Computed values

Crystal, Space group, Case, Functional, Remark, Result, experiment
double perovskite WCaSr2O6, "P21/c, monoclinic", r²SCAN-relaxed geometry, QSGW with the vertex, -, theoretical band gap 6.0 eV, "band gap = 3.51 eV (double perovskite, powder, optical gap quoted from earlier work)"
orthorhombic HgCl2, "Pnma, orthorhombic", -, DFT-PBEsol, it relaxed far from the starting structure, lattice constant a 13.700 Å; lattice constant b 6.160 Å; lattice constant c 3.995 Å, "a = 12.776, b = 5.986, c = 4.333 Å (on the paper's own axes)"
cotunnite (PbCl2), -, -, r²SCAN+rVV10, -, cohesive energy 3.37 eV per atom, cohesive energy = 2.7 eV per atom
monoclinic Zn2Te3O8, "C2/c, monoclinic", -, DFT-PBE, "of the electrons alone, at long wavelengths", refractive index 2.08; birefringence 0.296, -
orthorhombic InLaO3, -, -, DFT (r2SCAN), -, cohesive energy 5.76 eV per atom, -
monoclinic BiCsGeS4, "P21/c, monoclinic", -, r²SCAN0, -, formation energy -0.8 eV per atom, -
Ni, -, -, DFT (r2SCAN), -, bulk modulus 219 GPa, "bulk modulus = 176 GPa (fcc, commercial purity)"
chalcopyrite ZnSiP2, -, -, OFR2, -, volume 19 Å³ per atom, -
orthorhombic CrB, -, -, "PET-OMat (a learned potential that was trained on PBE), at its own relaxed structure and not DFT's", -, volume 8 Å³ per atom, volume = 8.55 Å³/atom (diffraction)
phenakite (Be2SiO4), -, -, r²SCAN0, -, formation energy -3.1 eV per atom, "formation enthalpy = -2149.3 kJ/mol, or -3.1823 eV/atom (phenacite, 298 K)"
orthorhombic Ga2CoO4, "Imma, orthorhombic", r2SCAN+D3 geometry, hybrid DFT (HSE06), "on the structure from r²SCAN+D3, of the electrons alone, at long wavelengths", refractive index 1.97; birefringence 0.0225, "Ga2CoO4 (spinel, Fd-3m): refractive index = 1.98 (single crystal, at 800 nm, ellipsometry)"
orthorhombic Th2Se5, "Pbcn, orthorhombic", r²SCAN-relaxed geometry, TASK, -, theoretical band gap 1.2 eV, -
L21 InTiPd2, -, -, r²SCAN+D3, -, lattice constant a 6.364 Å, a = 6.365 Å
hexagonal Bi2Ge3O9, "P63/m, hexagonal", -, RPBE, -, volume 17 Å³ per atom, volume = 14.86 Å³/atom (diffraction)
hexagonal Mn3Ge, -, -, DFT-PBEsol, -, volume 12 Å³ per atom, -
CsCl-type AgY, -, -, r²SCAN0, -, formation energy -0.3 eV per atom, formation enthalpy = -53.6 kJ/mol